Calculated properties

Calculations on Y$_4$Ge$_2$Br$_3$Cl [Cm] with r²SCAN+D3(BJ) yield a volume of 28 A^3/atom.
With PET-OMat-S+D3(BJ) (machine-learned potential), we obtain for InAl3P4 [P-4m2] (at 0.5 GPa) a volume of 21 A^3/atom.
Calculations on rhombohedral LaCuO$_3$ with HSE06 yield a volume of 11 A^3/atom. In the lab, it shows a volume of 11.54 Å³/atom (diffraction).
Calculations on ZnCdGeSiAs$_4$ [I$\bar{4}$] with LDA yield a volume of 23 A^3/atom.
With HISS, we obtain for ordered GaSb$_{0.75}$P$_{0.25}$ [P$\bar{4}$3m] (-1.5% [111] uniaxial strain) a volume of 26 A^3/atom.
Calculations on Si$_2$Al [P4/mmm] with MACE-MPA-0 (machine-learned potential) yield a volume of 16 A^3/atom.
With r²SCAN+D4, we obtain for ZnCdSe2 [P3m1] (1 + 1 superlattice) a volume of 25 A^3/atom.
Calculations on InSnTe$_3$ [P$\bar{3}$1m] with r²SCAN+D3(BJ) yield a volume of 35 A^3/atom.
Calculations on AlB2N3 [I-4m2] (at 1.5 GPa) with r²SCAN yield a volume of 7 A^3/atom.
Calculations on CdSiP$_2$ [I$\bar{4}$2d] with SCAN+rVV10 yield a volume of 21 A^3/atom.
Calculations on TiPt$_6$Pd [P4/mmm] (at 5 gigapascals) with HSE06 yield a volume of 15 A^3/atom.
With HSE06, we obtain for ordered Hg$_{0.6}$Zn$_{0.4}$Te [I$\bar{4}$m2] (-2.4% [001] uniaxial strain) a volume of 32 A^3/atom.
With PBEsol, we obtain for Ta$_2$Ru$_3$C$_2$N$_3$ [P3m1] a volume of 11 A^3/atom.
Calculations on hexagonal Ni$_3$N ((10$\bar{1}$0) in-plane biaxial strain of -1.2%) with r²SCAN yield a volume of 9 A^3/atom.
Calculations on GdSnS [P4/nmm] with r²SCAN yield a volume of 29 A^3/atom.
Calculations on ScZr2AgCu2Al3 [Amm2] with SCAN+rVV10 yield a volume of 17 A^3/atom.
Calculations on rhombohedral BiAlO3 [R3c] with PBEsol yield a volume of 11 A^3/atom.
With PBEsol, we obtain for TiPdPtGa [F-43m] a volume of 15 A^3/atom.
With revM06, we obtain for GaAlB2P4 [Amm2] a volume of 16 A^3/atom.
With PBEsol, we obtain for V$_2$WC$_2$ [R3m] a volume of 10 A^3/atom.
With r²SCAN, we obtain for KAlBiH [P3m1] a volume of 26 A^3/atom.
Calculations on MgCd2S2Te [P3m1] (at 1.5 GPa) with mBEEF yield a volume of 27 A^3/atom.
With PBEsol, we obtain for Lu2S2Te [Immm] a volume of 27 A^3/atom.
Calculations on FeAg2Cu [P4/mmm] with TM yield a volume of 14 A^3/atom.